PET-MAD-S 1.6 (machine-learned potential) gives ordered W0.5Mo0.5Ge0.25Si1.75 (P4mm) a volume of 13.5 Å^3/atom.
PET-OMat-S (machine-learned potential) gives SnSi2O6 (C222) (+4.5% biaxial strain in the (001) plane) a volume of 16.9 Å^3/atom.
PBE gives AgGa2 (P4/mmm) a volume of 18.9 Å^3/atom.
PET-OMat-S (machine-learned potential) predicts that ordered Si0.5Ge0.5 (I-4m2) has a volume of 17.4 Å^3/atom.
GFN1-xTB (tight binding) gives In3Ga2AlAs6 (P3m1) a volume of 25.0 Å^3/atom.
PBEsol predicts that Al2As3Ga4P3 (P1) (under uniaxial strain of -3% in the [010] direction) has a volume of 21.1 Å^3/atom.
MACE-MPA-0 (machine-learned potential) gives CdSc2O4 (R3m) a volume of 13.9 Å^3/atom.
MACE-MPA-0+D3(BJ) (machine-learned potential) gives ordered Al1.5Ga0.5O3 (R3) a volume of 8.9 Å^3/atom.
LDA gives Ga2InAlAs4 (P3m1) a volume of 23.5 Å^3/atom.
PBE gives CaNi4O8 (R-3m) ((0001) biaxial strain, ε = -1.2%) a volume of 12.0 Å^3/atom.
SevenNet-l3i5 (machine-learned potential) gives HfGe3O8 (P2/m) a volume of 10.5 Å^3/atom.
PET-OMat-S+D3(BJ) (machine-learned potential) gives Sb2S3 (R-3m) a volume of 23.9 Å^3/atom. Experiment gives Sb2S3 (Pnma) a volume of 24.25 Å³/atom (173 K, diffraction).